Simulation summary

[DFT (r2SCAN)] La8Sb2SeS5 in Fmmm: enthalpy of formation = -2.14 eV per atom
[SOGGA] TaNb2W5 in Cmcm (remark: doubtful: it includes the strain energy of another functional's geometry): enthalpy of formation = -0.07 eV per atom
[DFT-PBEsol] HfTa2Ge2 in P4/mbm: enthalpy of formation = -0.49 eV per atom
[hybrid DFT (HSE06)] AuAgLa2Si2 in C2/m, #12: enthalpy of formation = -0.77 eV per atom
[optB88-vdW] Mo2VNb3Si2 in Pmm2, #25 (remark: doubtful: it includes the strain energy of another functional's geometry): enthalpy of formation = -0.31 eV per atom
[r²SCAN+SOC] Y3PdAg2 in P-3m1 (remark: doubtful: it includes the strain energy of another functional's geometry): enthalpy of formation = -0.52 eV per atom
[MS1] Ta5TiGe3 in R3, #146: enthalpy of formation = 0.02 eV per atom
[SevenNet-0 (machine-learned potential)] Mg3N2 in Ia-3: enthalpy of formation = -0.79 eV per atom [expt.: formation enthalpy = -461.2 kJ/mol, or -0.956 eV/atom (298 K)]
[SevenNet-0 (machine-learned potential)] TiV2C in Cmcm: enthalpy of formation = -0.46 eV per atom
[SevenNet-l3i5 (machine-learned potential)] MnTi3Zr2Sc2P4 in Cmm2, #35: enthalpy of formation = -1.01 eV per atom
[r²SCAN+D3(BJ)-ATM] ordered Ta0.375Nb0.625 in P4/mmm, #123 (remark: doubtful: it includes the strain energy of another functional's geometry): enthalpy of formation = 0.00 eV per atom
[BEEF-vdW] Hf2TaAg in Ama2 (remark: doubtful: it includes the strain energy of another functional's geometry): enthalpy of formation = 0.16 eV per atom
[hybrid DFT (HSE06)] Ti2InS in R3m (remark: doubtful: it includes the strain energy of another functional's geometry): enthalpy of formation = -0.84 eV per atom
[BEEF-vdW] Al2Co3Ti5 in P4/mmm, #123 (remark: doubtful: it includes the strain energy of another functional's geometry): enthalpy of formation = -0.36 eV per atom
[PBEsol+D3(BJ)] Zn2SrK2Se2S2 in Cm, #8 (remark: doubtful: it includes the strain energy of another functional's geometry): enthalpy of formation = -1.31 eV per atom
[DFT (LDA)] ordered InSe0.5S0.5 in P63mc, #186 (remark: doubtful: it includes the strain energy of another functional's geometry): enthalpy of formation = -0.55 eV per atom
[DFT-PBEsol] tetragonal Al3Zr: enthalpy of formation = -0.51 eV per atom [expt.: formation enthalpy = -206.4 kJ/mol (D023 tetragonal (tI16), 298 K, solution calorimetry in liquid Al)]
[MACE-MPA-0 (machine-learned potential)] CaMgTi2O6 in Pmn21: enthalpy of formation = -3.14 eV per atom
[DFT-PBEsol] PdSe in P42/m, #84: enthalpy of formation = -0.33 eV per atom
[r²SCAN+D3(BJ)] RhCaSiN in P4/nmm, #129: enthalpy of formation = -1.22 eV per atom
[DFT (r2SCAN)] MgAgSn in F-43m: enthalpy of formation = -0.15 eV per atom
[DFT (r2SCAN)] AlGa5N3As3 in P31m, #157: enthalpy of formation = -0.28 eV per atom
[DFT (LDA)] BiAgMg in F-43m, #216 (remark: doubtful: it includes the strain energy of another functional's geometry): enthalpy of formation = -0.16 eV per atom
[PET-OMat-S (machine-learned potential)] Mg5S3TeSe in Imm2, #44: enthalpy of formation = -1.22 eV per atom